DFT results

Crystal & Space group & Theory & Volume [Å³ per atom] & experiment \\
\hline
ScInO$_{3}$ & P3m1 & MACE-MPA-0+D3(BJ) (machine-learned potential) & 11.9 & - \\
Zn$_{4}$MnSe$_{5}$ & R3m & r2SCAN meta-GGA & 23.3 & - \\
MnP-type PtGe & Pnma & PET-MAD-S 1.6 (machine-learned potential) & 16.4 & volume = 16.14 Å³/atom (diffraction) \\
TaWMo2S8 & Cm & rev-vdW-DF2 & 18.0 & - \\
SiGe3C4 & P-43m & CHGNet 0.3.0 (machine-learned potential) & 11.7 & - \\
GaAlNAs & P3m1 & DFT (PBE) & 17.1 & - \\
TiSn3O8 & P3m1 & MACE-MPA-0 (machine-learned potential) & 28.7 & - \\
In$_{5}$PAs$_{2}$Sb$_{2}$ & R3m & DFT (PBE) & 31.6 & - \\
GeSiO$_{4}$ & Cmmm & DFT (PBE) & 8.9 & - \\
Al$_{2}$SeS & P3m1 & PBE+D3(BJ) & 22.9 & - \\
SnGeS2Se2 & Cm & PET-MAD-S 1.6+D3(BJ) (machine-learned potential) & 22.9 & - \\
Nb$_{3}$TaN$_{4}$O$_{4}$ & Cm & vdW-DF-cx & 13.5 & - \\
ZnSnSe$_{2}$ & R3m & MACE-MPA-0+D3(BJ) (machine-learned potential) & 26.8 & - \\
TiZrSrBaO$_{6}$ & Pmm2 & SevenNet-0 (machine-learned potential) & 14.1 & - \\
Y$_{2}$Be$_{3}$As$_{4}$ & P-6m2 & DFT (PBE) & 22.0 & - \\
In3PSbAs & Pmm2 & r2SCAN meta-GGA & 29.6 & - \\
PdCo$_{3}$ & Imm2 & DFT (PBEsol) & 11.6 & - \\
SiGeN2O & Cc & MACE-MPA-0+D3(BJ) (machine-learned potential) & 13.0 & - \\
Ni$_{2}$CeSiGe & I4mm & DFT (PBE) & 16.1 & - \\
NbTaTe$_{8}$ & P422 & PET-MAD-S 1.6 (machine-learned potential) & 30.4 & - \\
TiC & P63/mmc & DFT (PBEsol) & 11.8 & TiC (Fm-3m): volume = 10.13 Å³/atom (diffraction) \\
GaInAl2O6 & R3 & r2SCAN meta-GGA & 9.7 & - \\
H2ZnO2 & P-3m1 & PBE+D3(BJ) & 8.2 & H2ZnO2 (P212121): volume = 10.69 Å³/atom (diffraction) \\
AlMn$_{3}$C & Pm-3m & MACE-MPA-0 (machine-learned potential) & 11.3 & - \\
AgAu2 & Immm & DFT (PBEsol) & 16.8 & - \\
Ir$_{2}$CdMgSr$_{6}$O$_{12}$ & R32 & DFT-LDA & 13.2 & - \\
MoWNb & Fmm2 & PET-OMAD-S (machine-learned potential) & 16.1 & - \\
wolframite-type TaScO$_{4}$ & - & SevenNet-0+D3(BJ) (machine-learned potential) & 11.8 & - \\
Pd & Fm-3m & EAM (force field) & 14.7 & volume = 14.75 Å³/atom (diffraction) \\
alpha-SnSe & Pnma & optB86b-vdW & 27.0 & SnSe (Fm-3m): volume = 27.27 Å³/atom (diffraction) \\
Al$_{3}$BAs$_{4}$ & P-43m & DFT (PBE) & 21.0 & - \\
CuPt-ordered In$_{2}$PAs & R3m & PET-OMat-S (machine-learned potential) & 28.0 & - \\